- LaNi5 in P6/mmm: DFT-LDA average volume per atom 13.2 Å³/atom; vs expt.: volume 14.42 Å³/atom (diffraction)
- indium antimonide (InSb) in P3̄m1, No. 164: r2SCAN+rVV10 average volume per atom 35.0 Å³/atom; vs expt.: InSb (F-43m): volume 33.98 Å³/atom (diffraction)
- MnTi₄O₁₀ in I4₁/a, No. 88: r2SCAN+U average volume per atom 11.2 Å³/atom
- ZnMnTeO₆ in P312, No. 149: r²SCAN average volume per atom 10.7 Å³/atom
- LaPd₂ in P6̄2m, No. 189: r²SCAN average volume per atom 21.5 Å³/atom
- Pb₁₅PdZr₄Ti₁₂O₄₈ in Cm, No. 8: r2SCANh average volume per atom 13.4 Å³/atom
- HgRh₂S₄ in P3̄m1, No. 164: r²SCAN average volume per atom 20.9 Å³/atom
- Lu₂Tc₃Ge in P6₃/mmc, No. 194: r²SCAN average volume per atom 17.6 Å³/atom
- VTcC in Pca2₁, No. 29: r²SCAN average volume per atom 11.2 Å³/atom
- Ti₃Si₅O₁₆ in P1, No. 1: r2SCANh average volume per atom 11.7 Å³/atom
- gadolinium scandate (GdScO₃) in Pnma, No. 62: r²SCAN average volume per atom 12.5 Å³/atom; vs expt.: volume 12.47 Å³/atom (diffraction)
- Sc₃TiC₂ in R3̄m, No. 166: r²SCAN average volume per atom 16.5 Å³/atom